Computed values

Within DFT (r2SCAN), SrPtCd in Pnma is found to have a calculated density of 9.01 g/cm³, an energy above the convex hull of competing phases of -32 meV/atom and a DOS at the Fermi level of 0.33 per eV per atom. Within DFT (r2SCAN), Ra2AcTaO6 in R-3 is found to have a ΔE_f of -3.27 eV atom⁻¹. Na2GeSeCl2 in Pmn21, no. 31 was studied in hybrid DFT (HSE06), where its calculated direct band gap equals 1.19 eV. Within DD-r2SCANH, Be2CaP2 in P-3m1, no. 164 is found to have a calculated band gap of 1.55 eV. Within r2SCAN+rVV10, PtBaSe6 in R-3, no. 148 is found to have a min. optical phonon freq. of 58 cm^-1, a highest Γ-point phonon frequency including LO–TO splitting of 271 cm^-1 and a Ba vibrational wavenumber (in phase with its own images) of 76 cm^-1. Within r2SCAN+rVV10, BiSnCsAs2 in P3m1, no. 156 is found to have a magnetic moment of 0.00 μ_B/atom. ditantalum boride in I4/mcm, no. 140 was studied in DFT (r2SCAN), where its magnetic moment equals 0.00 μ_B/atom. Within DFT (PBEsol), NaGa2 in Imma is found to have an electron-phonon-coupling-weighted log-average phonon energy of 9.7 meV, a London penetration depth λ_L in the clean limit of 57 nm, a ξ_clean of 111 nm, a relative spread of the superconducting gap Δ_k across the Fermi surface of 22 % and a λ⟨ω²⟩ of 142 meV². caesium metaarsenite in Pbcm, no. 57 was studied in hybrid DFT (HSE06), where its calculated band gap equals 5.11 eV. TiHf2Sb in I-4, no. 82 was studied in DFT (r2SCAN), where its transport spin polarization (negative if minority spins dominate) equals 0.0 %, its smallest principal plasma frequency equals 1.00 eV, its max. eigenvalue of the ω_p tensor equals 1.87 eV, its product of bulk resistivity and electron mean free path equals 46.2 10⁻¹⁶ Ω m², its product of bulk resistivity and mean free path along the most favourable axis equals 27.8 10⁻¹⁶ Ω m² and its ρ_0λ along the worst transport axis equals 69.2 10⁻¹⁶ Ω m². Within DFT-LDA, magnesium molybdate in Cmcm, no. 63 is found to have a static k value of 6.9. Experimentally, MgMoO4 (C2/m) has a static permittivity of 7.07 (ceramic, microwave frequency). tetragonal lanthanum carbide in I4/mmm, no. 139 was studied in PBEsol, at 300 K with vibrations, where its PBEsol volume at room temperature including vibrational effects equals 16.66 Å^3/atom. In the lab, LaC2 (I4/mmm) shows a volume of 16.95 Å³/atom (diffraction). Within hybrid DFT (HSE06), K3SbTe3 in P213, no. 198 is found to have a calculated band gap of 2.40 eV. NpCa2LiO6 in P21/c, no. 14 (compare: mixture) was studied in RPBE, where its GGA-RPBE atomic volume equals 14.20 Å^3/atom and its RPBE formation energy equals -2.601 eV atom⁻¹. IrPt3B2 in Pm was studied in time-dependent LDA, where its main EELS peak energy (TDDFT) equals 30.4 eV. PdGe2S2 in R-3 was studied in DFT (r2SCAN), where its calculated density equals 5.16 g/cm³, its cohesive energy E_c equals 3.87 eV atom⁻¹ and its DOS at the Fermi level equals 0.127 per eV per atom. GeI2 in P63mc was studied in r2SCAN+rVV10, where its ΔE_f equals -0.31 eV atom⁻¹. Measurements on GeI2 (P-3m1) find a formation enthalpy of -92 kJ/mol (298 K). Within DFT (r2SCAN), CuNb2Ti2Ge in F222, no. 22 is found to have a magnetic moment of 0.00 μ_B/atom. PdLaSi3 in I4mm, no. 107 was studied in DFT (r2SCAN), where its compression modulus equals 112 GPa. ReNaN2 in R3m, no. 160 (temperature: 300) was studied in DFT (r2SCAN), where its phonon thermal conductivity κ_ph in the direction where it is highest, from the Boltzmann equation with r2SCAN at room temperature equals 95.45 W m-1 K-1, its lowest directional κ_L at room temperature (r2SCAN) equals 11.18 W m-1 K-1, its lattice thermal conductivity anisotropy κ_max/κ_min at room temperature (r2SCAN) equals 8.5, its average LTC at room temperature excluding isotope scattering, from r2SCAN Boltzmann transport calculations equals 68.65 W m-1 K-1, its mean phonon Γ/ω (r2SCAN, 300 K) equals 0.5 % and its proportion of heat-carrying phonon scattering due to four-phonon interactions in an r2SCAN BTE calculation at room temperature equals 11 %. CdPt2Mg in P4/mmm, no. 123 was studied in DFT (PBEsol), where its minimum eigenvalue of the electron-phonon resistivity tensor ρ_e-ph at room temperature equals 2.99 micro-ohm cm, its maximum-to-minimum directional resistivity ratio equals 1.35, its phonon contribution to the electrical resistivity at 77 K (Ziman formula) equals 0.73 micro-ohm cm, its phonon-limited (1/ρ)(dρ/dT) at room temperature equals 0.35 % per K, its Drude transport lifetime τ_tr at room temperature equals 27.5 fs and its plasma frequency (PBEsol) equals 7.01 eV. NiCoP in F-43m, no. 216 was studied in DFT (r2SCAN), where its calculated band gap equals 0.00 eV. Within DFT (PBEsol), BiPd5CsS2 in P4/mmm, no. 123 is found to have a transport spin polarization (negative if minority spins dominate) of 0.0 % and a plasma frequency anisotropy (ω_p,max − ω_p,min) of 3.70 eV. Within DFT (r2SCAN), SnAg2Li in P4/mmm, no. 123 is found to have a ΔE_f of -0.14 eV atom⁻¹.